Within optPBE-vdW, ordered Mg0.25Cd0.75Se0.25Te0.75 (Pmm2) is found to have a vt (polycrystal) of 1.597 km/s and a ΘD (elastic) of 164.6 K.
Within optB86b-vdW, Co3PtGeSi3 (R3) (same cell size and shape as Co3NiGeSi3) is found to have a near-Fermi-level density of states (DOS, window half-width ≈ 0.2 eV) of 0.420 states/eV per atom.
Within EAM (force field), ZrNiCuAl (P-6m2) is found to have a GH of 24.78 GPa, an isotropic Young's modulus in the Voigt–Reuss–Hill (VRH) scheme of 68.97 GPa, a relative energy E_rel (reference: F-43m structure) of 82.36 meV atom⁻¹, a VRH Poisson's ratio of 0.392, a longitudinal acoustic velocity (polycrystalline average) of 4.650 km/s and a vt (polycrystal) of 1.962 km/s.
Sr2SnSe3 (P-3m1) was studied in vdW-DF3-opt1, where its reciprocal of the direction-averaged inverse hole effective mass equals 0.416 m_e.
Sc2AsSe (Pmmn) was studied in LDA, where its calculated band gap equals 0.00 eV.
Cd5Hg2S6Se (Imm2) (+1% strain applied along the [100] axis) was studied in PBEsol, where its atomic volume equals 25.4 Å³/atom.
KCdP (P-6m2) was studied in HSE06, where its crystallographic density Dx equals 3.524 g/cc, its mean nearest-neighbor separation equals 2.894 Å, its lattice constant a equals 4.388 Å, its c-axis length equals 5.157 Å and its average distance from the K site to its 12 nearest neighbors equals 3.615 Å.
CaLaNO (R3m) was studied in PBEsol, where its static relative permittivity equals 38.3.
RbNbS2 (P-6m2) was studied in HSE03, where its calculated smallest direct gap equals 1.409 eV.
Within MACE-MPA-0 (machine-learned potential), ordered Cd0.75Zn0.25S (I-42m) is found to have an atomic volume of 24.6 Å³/atom.
InVO4 (Cmcm) was studied in r2SCAN, where its atomic volume equals 13.6 Å³/atom. Measurements on InVO4 (Cmcm) find a volume of 13.53 Å³/atom (diffraction).
HfNiAs (P63/mmc) was studied in r2SCAN, where its bulk modulus equals 171 GPa.
Within HSE06, La3BiSe3 (C2/m) (remark: without LO-TO splitting) is found to have a highest-frequency Γ mode without LO–TO splitting of 208 cm-1.
In2AlP3 (Cm) was studied in r2SCAN, where its min. optical phonon freq. at Γ (imag. as negative) equals 40.17 cm-1.
Within PBEsol, FeNi3 (P4/mmm) (remark: not the ground state) is found to have a net spin moment of 0.08 μB per atom. Experimentally, Fe0.25Ni0.75 (Pm-3m) has a saturation moment per atom of 1.22 μB (single crystal, 300 K, atomically ordered, volume magnetization).
Within evGW0@r2SCAN, AlTe (R-3m) (ε_biax = +1.5% in the (0001) plane, all other strains zero) is found to have a calculated smallest direct gap of 2.398 eV.
PdCl3F (Cm) was studied in r2SCAN+SOC, where its atomic volume equals 20.3 Å³/atom.
ZrNi6Al (P4/mmm) was studied in rMS-RPBEl, where its atomic volume equals 12.0 Å³/atom.
Within HSE06, RuTiAl (I4mm) (+6.75% shear strain between [110] and [001]) is found to have a near-Fermi-level density of states (DOS, window half-width ≈ 0.2 eV) of 0.160 states/eV per atom, a spin polarization P close to the Fermi level of 92.20 % and a max. atomic spin moment ms of 0.671 μ_B.
Within PBEsol, Ta3W2Cu (P4/mmm) is found to have a bulk modulus of 232 GPa.
Within DD-RSH-CAM, ordered CuZn0.5Cd0.5VO4 (C2/m) (+4.5% (001) biaxial strain) is found to have a calculated band gap of 4.00 eV.
Within HSE06, MgZnO2 (Pmmn) (+3% biaxial strain in the (100) plane, other dimensions held) is found to have a calculated smallest direct gap of 4.157 eV. Measurements on MgZnO2 (alloy, P63mc) find a band gap of 4.5 eV (film).
ScY4N5 (I4/m) was studied in TASK, where its calculated band gap equals 1.06 eV.
Within HSE06, CaAl2TiO6 (R-3) (remark: doubtful: it includes the strain energy of another functional's geometry) is found to have a heat of formation of -3.16 eV atom⁻¹.